crystal & space group & case & functional & remark & volume [Å³ per atom] & experiment \\
\hline
NaCl-type neptunium monophosphide & - & - & SevenNet-0 (machine-learned potential) & - & 22.2 & - \\
Cs2ReF2I4 & I4/mmm & - & BEEF-vdW & - & 42.0 & - \\
HfZrAg$_{8}$ & C2/m & - & DFT-LDA & - & 16.9 & - \\
Sn$_{6}$N$_{6}$TeS$_{2}$ & P$\bar{3}$1m & - & r²SCAN & - & 15.9 & - \\
simple cubic tin & - & - & r²SCAN & - & 28.6 & Sn (I41/amd): volume = 27.05 Å³/atom (diffraction) \\
Ag$_{3}$Cu$_{3}$Sn$_{2}$ & R3m & - & r²SCAN & - & 16.5 & - \\
AgAlHfSe$_{4}$ & I$\bar{4}$ & - & HSE & - & 28.4 & - \\
Pb$_{3}$ZnSSe$_{3}$ & Amm2 & P = 1 GPa & PET-OMat-S (machine-learned potential) & - & 28.1 & - \\
pyrochlore Lu$_{2}$Pt$_{2}$O$_{7}$ & - & ε$_{biax}$ = -1.2% in the (111) plane & r²SCAN & - & 11.6 & - \\
Na$_{4}$KI$_{5}$ & R$\bar{3}$m & - & r²SCAN & - & 35.6 & - \\
SrBi$_{3}$Fe$_{3}$TiO$_{12}$ & R3 & - & GGA-PBEsol & doubtful & 11.8 & - \\
MoPt$_{3}$Si$_{5}$ & P3m1 & - & r²SCAN+rVV10 & - & 16.1 & - \\
Ir2Ni4Al2C & P4/mmm & - & r²SCAN & - & 11.7 & - \\
LaAlH$_{6}$ & R$\bar{3}$m & - & BLYP & - & 10.0 & - \\
PuZn2 & Fd-3m & - & HSE12 & - & 19.5 & volume = 19.47 Å³/atom (diffraction) \\
alpha-molybdenum monoboride & - & - & DFT-LDA & - & 10.0 & volume = 10.23 Å³/atom (diffraction) \\